Computed values

Calculations on monoclinic CaAl2SiO6 (#14) with DD-r2SCANH yield an excess of the least direct gap over the band gap by DD-r2SCANH of 0.00 eV.

Calculations on orthorhombic Cs2AgVS4 (cesium silver vanadium sulfide) (#70) with r2SCAN+rVV10 yield an energy given off on taking up O2 of 4.60 eV per molecule and a mass that the first step takes up as O2 of 16.6 %.

With DFT-r2SCAN, we obtain for cubic intermetallic LaLuAl4 (#216) a bulk modulus of 77 GPa.

With DFT-PBE, we obtain for hexagonal YIrGe (yttrium iridium germanide) (#194) a density of 10.00 g/cm³, an energy above competing phases of 96 meV/atom, a cohesive energy of 5.92 eV/atom and a states at Fermi level of 0.57 per eV per atom.

With DFT-r2SCAN, we obtain for tetragonal YPaO4 (yttrium protactinium oxide) (#123) a net magnetic moment of 0.0 μB per atom.

With DFT-r2SCAN, we obtain for orthorhombic NbMn2B4 (niobium manganese boride) (#71) a formation energy of -0.6 eV per atom.

With DFT-r2SCAN, we obtain for orthorhombic Fe3B2 (iron boride) (#65) a density of 6.98 g/cm³, an energy above competing phases of 29 meV/atom, a cohesive energy of 5.50 eV/atom and a states at Fermi level of 0.41 per eV per atom.

With r2SCAN+U+rVV10, we obtain for tetragonal TlBiFeO3Cl (#129) a formation energy of -1.3 eV per atom.

Calculations on LiB (C2/m) with DFT-r2SCAN yield a formation energy of 0.0 eV per atom.

Calculations on NaSb (P21/c) with DFT-HSE06 yield a calculated least direct gap of 1.11 eV. As measured, it has a band gap of 0.82 eV.

With DFT-r2SCAN, we obtain for orthorhombic CsMg2Zn2P3 (cesium magnesium zinc phosphide) (#47) a formation energy of -0.6 eV per atom.

With r2SCAN+rVV10, we obtain for CdSiF6 (R-3) a volume of 13 Å³ per atom.

With DFT-r2SCAN, we obtain for orthorhombic Cs2CrO4 (cesium chromium oxide) (#63) a density of 3.96 g/cm³ and a cohesive energy of 4.45 eV/atom. In the lab, Cs2CrO4 (phase not stated) shows a density of 4.237 g/cm³ (orthorhombic).

With DFT-r2SCAN, we obtain for Sr2CrOsO6 (I4/m) a density of 7.19 g/cm³, an energy above competing phases of -78 meV/atom and a cohesive energy of 5.65 eV/atom.

With DFT-r2SCAN, we obtain for LiAc2TaO6 (P21/c) a net magnetic moment of 0.0 μB per atom.

With PBE against the same mixture, we obtain for La3Au3Sb4 (I-43d) (compare: mixture) an energy in PBE above the mixture of its competing phases of -61 meV per atom.

Calculations on Na2AgI4 (Cm) with r2SCAN+rVV10 yield a formation energy of -0.9 eV per atom.

Calculations on rhombohedral intermetallic FeNi3 (#166) with DFT-r2SCAN yield a density of 8.89 g/cm³, an energy above competing phases of 12 meV/atom, a cohesive energy of 4.77 eV/atom and a states at Fermi level of 0.59 per eV per atom.

Calculations on α-KHF2 with r2SCAN+rVV10 yield a formation energy of -2.5 eV per atom. Measurements on it find a formation enthalpy of -927.8 kJ/mol (298.15 K, evaluated thermochemical table).

With DFT-PBE, we obtain for rhombohedral WO2 (tungsten oxide) (#160) a formation energy of -1.9 eV per atom. In the lab, WO2 (P21/c) shows a formation enthalpy of -570 kJ/mol (298 K).

Calculations on KAg2F7 (C2) with DFT-r2SCAN yield a volume of 16 Å³ per atom.

Calculations on beta-Cu2P2O7 (#12) with DFT-PBE yield a net magnetic moment of 0.0 μB per atom.

Calculations on hexagonal PbO2 (lead oxide) (#190) with DFT-PBE yield a volume of 15 Å³ per atom. When PbO2 (P42/mnm) is measured, the volume is 13.88 Å³/atom (diffraction).

With r2SCAN+U+rVV10, we obtain for tetragonal MnFeF4 (manganese iron fluoride) (#109) a net magnetic moment of 0.0 μB per atom.